When Sr2CuSi2O7 (P-421m) is calculated with r²SCAN+D3(BJ), the largest local spin magnetic moment μ_spin is 0.708 μ_B.
When the RbCoBiCl6(11-20) surface (#149) (10.0 Å thick film) is calculated with DFT-LDA, the largest local spin magnetic moment μ_spin is 2.427 μ_B.
We ran r2SCAN meta-GGA on a neutral Se-on-Sn antisite in Pb2SnSeTe2 (P3m1) (24-atom cell) (remark: doubtful) and found that its largest local spin magnetic moment μ_spin is 0.591 μ_B.
We ran MVS on α-NiMoO4 (#12) and found that its largest local spin magnetic moment μ_spin is 1.659 μ_B. As measured, NiMoO4 (C2/m) has an ordered moment of 1.45 μB (for Ni, 1.5 K, neutron powder diffraction).
We ran HSE06 hybrid DFT on Br-site Te in Ba2F2BrI (#99) (1 of 4 replaced) (remark: doubtful: two programs disagree under PBEsol) and found that its largest local spin magnetic moment μ_spin is 0.728 μ_B.
We ran PBEsol+U on fluorite PuO2 and found that its largest local spin magnetic moment μ_spin is 4.351 μ_B.
We ran HSE06 hybrid DFT on inverse spinel Fe3O4 and found that its largest local spin magnetic moment μ_spin is 4.148 μ_B. Experiment gives Fe3O4 (Fd-3m) an ordered moment of 3.6 μB (single crystal, for Fe, 298 K, B (octahedral) site, possibly 1.2% Ti, room temperature uncertain).
We ran r²SCAN+rVV10 on the Li3SbNi2O6(010) surface (#12) (4.5 Å thick film) and found that its largest local spin magnetic moment μ_spin is 1.574 μ_B.
When Br-site Se (site 2 of 2) in Cs5HBr4 (#69) (1 of 12 replaced) is calculated with DD-r²SCANH, the largest local spin magnetic moment μ_spin is 0.860 μ_B.
When a neutral Si-on-Fe antisite (14-fold site) in Fe5Al2Si (Fmmm) (32-atom cell) is calculated with DFT-LDA, the largest local spin magnetic moment μ_spin is 2.103 μ_B.
When O-site P in Cu6MoO8 (#200) (1 of 16 replaced) is calculated with r2SCAN meta-GGA, the largest local spin magnetic moment μ_spin is 0.877 μ_B.
We ran SOGGA on FeTa2O6 (#12) and found that its largest local spin magnetic moment μ_spin is 3.570 μ_B. In experiments on FeTa2O6 (P42/mnm), the ordered moment is 4.08 μB (for Fe).
We ran r2SCAN meta-GGA on MnPtF6 (#148) (remark: not the ground state) and found that its largest local spin magnetic moment μ_spin is 4.266 μ_B.
We ran r2SCAN meta-GGA on O-site Cl (3-fold site) in CsOsNO3 (#62) (1 of 12 replaced) (remark: doubtful) and found that its largest local spin magnetic moment μ_spin is 0.313 μ_B.
We ran DFT-LDA on VMo2CrO6 (#146) (remark: doubtful) and found that its largest local spin magnetic moment μ_spin is 0.195 μ_B.
When Mn3WO6 (#148) is calculated with AK13 (remark: not the ground state), the largest local spin magnetic moment μ_spin is 4.597 μ_B and the median optical transition energy is 5.351 eV. As measured, Mn3WO6 (Ni3TeO6-type, R3) has an ordered moment of 4.2 μB (for Mn, 5 K, neutron powder diffraction).